{"formula": "Pt₆Ni₅Ti", "sg": "Cmmm, no. 65", "xc": "r2SCAN meta-GGA", "atomic volume [Å³ per atom]": 13.4}
{"formula": "InNa₅Cl₆", "sg": "C2/m, no. 12", "xc": "r²SCAN+rVV10", "atomic volume [Å³ per atom]": 23.5}
{"formula": "Al₂Cu₄Y", "sg": "I4/mmm, no. 139", "xc": "r2SCAN meta-GGA", "atomic volume [Å³ per atom]": 14.7}
{"formula": "C₂H₃CuO₂", "sg": "P2₁/m, no. 11", "expt.": "volume 9.88 Å³/atom (213 K, diffraction)", "xc": "r²SCAN+rVV10", "atomic volume [Å³ per atom]": 9.1}
{"formula": "K2YScS4", "sg": "P2/m", "xc": "r2SCAN meta-GGA", "atomic volume [Å³ per atom]": 24.5}
{"formula": "PtIr₂La₅", "sg": "Cmcm, no. 63", "xc": "r2SCAN meta-GGA", "atomic volume [Å³ per atom]": 34.4}
{"formula": "RbThSe2Cl", "sg": "P21/m", "xc": "r²SCAN+rVV10", "atomic volume [Å³ per atom]": 35.1}
{"formula": "Pd₈MgSb₂", "sg": "Immm, no. 71", "xc": "r2SCAN meta-GGA", "atomic volume [Å³ per atom]": 16.6}
{"formula": "BaLaGaS4", "sg": "P21/m", "xc": "r²SCAN+rVV10", "atomic volume [Å³ per atom]": 25.6}
{"formula": "Cu₂Cr₂As₃O", "sg": "P4/nmm, no. 129", "xc": "r²SCAN+rVV10", "atomic volume [Å³ per atom]": 15.8}
{"formula": "CoCeSiH", "sg": "P4/nmm, no. 129", "xc": "r2SCAN meta-GGA", "atomic volume [Å³ per atom]": 14.6}
{"formula": "CsAgCmSe3", "sg": "Cmcm", "xc": "r²SCAN+rVV10", "atomic volume [Å³ per atom]": 30.2}